Simulation summary

MgMoO6Te [P21212, orthorhombic]
functional: rev-vdW-DF2
onset of strong absorption (10 per μm): 3.140 eV
reflectance at 589 nm: 18.13 %
refractive index at 589 nm: 2.483
extinction coefficient at 589 nm: 0.000
refractive index at 193 nm: 2.453
extinction coefficient at 193 nm: 1.469

AuNa2Rb3Sb2 (11-20) [R-3m, rhombohedral], 11.5-Å-thick slab
functional: HISS
calculated smallest direct gap: 1.134 eV

GeSi [Pmmn, orthorhombic], substitutional Bi impurity at the Si site (Bi_Si), site fraction 1/16
functional: r2SCAN
substitution energy: 1.58 eV

half-Heusler HfPbPt (110), 4.5-Å-thick slab
functional: PBEsol
calculated band gap: 0.00 eV

face-centered cubic platinum, Fe on a lattice site (Fe_Pt), site fraction 1/27
functional: PBEsol
spin polarisation near the Fermi level: -3.81 %
largest spin moment on one atom: 3.326 μB

distrontium copper trioxide [Immm, orthorhombic]
functional: r2SCAN
lattice constant a: 3.510 Å
lattice constant b: 3.927 Å
lattice constant c: 12.60 Å
density: 5.486 g/cm³
mean distance to the nearest neighbour: 2.134 Å
mean distance from Sr to its 7 nearest neighbours: 2.592 Å
expt.: a = 3.503, b = 3.916, c = 12.716 Å (diffraction, on the paper's own axes)

BiYZr [I4/mmm, tetragonal]
functional: optB86b-vdW
calculated band gap: 0.00 eV

Pt2S5Se3Sn2 [P3m1, trigonal], neutral Se-on-Pt antisite defect (Se_Pt) (next to 6 S), 36-atom supercell
functional: r2SCANh
calculated widest gap near the Fermi level: 0.985 eV
calculated gap between filled and empty levels: 0.985 eV